Calculated properties

Q: What does PET-OMAD-S (machine-learned potential) give for rutile-type WO2 ((001) in-plane biaxial strain of -1.2%)?
A: The volume per atom is 11 Å³/atom.
Experimentally, unstrained WO2 (P21/c) has a volume of 11.09 Å³/atom (diffraction).

Q: What does rev-vdW-DF2 give for PbMgSSe (space group Pm) (at 4 GPa)?
A: The volume per atom is 23 Å³/atom.

Task: estimate the PBE+D3(BJ) result for Au1 S2 Y1 (space group P3m1, no. 156).
Answer: volume per atom 24 Å³/atom

Task: estimate the SevenNet-0 (machine-learned potential) result for La1 Lu1 O6 Sc2 (space group R32, no. 155).
Answer: volume per atom 13 Å³/atom

Task: estimate the PBE result for Cu1 Mn1 O7 V2 (space group C2, no. 5).
Answer: volume per atom 13 Å³/atom

Q: What does LDA give for Cu1 Ni1 Pd1 Sn1 (space group Pmn2_1, no. 31)?
A: The volume per atom is 14 Å³/atom.

Q: What does PBEsol give for Cr1 K1 Se2 (space group R3m, no. 160)?
A: The volume per atom is 23 Å³/atom.

Q: What does PBEsol give for high tridymite (SiO2) ([11-20] axis strained uniaxially by -2.4%)?
A: The volume per atom is 17 Å³/atom.
When unstrained SiO2 (P63/mmc) is measured, the volume is 15.23 Å³/atom (diffraction).

Q: What does PBE give for Ba1 O6 Pb1 Ti2 (space group Pmm2, no. 25)?
A: The volume per atom is 14 Å³/atom.

Q: What does rev-vdW-DF2 give for Mo3 Se8 W1 (space group P-6m2, no. 187)?
A: The volume per atom is 21 Å³/atom.

Task: estimate the BLYP result for CoNi3GeSi3 (space group Pm).
Answer: volume per atom 13 Å³/atom

Task: estimate the PBEsol result for Ba2SrPbO (space group P4/mmm).
Answer: volume per atom 31 Å³/atom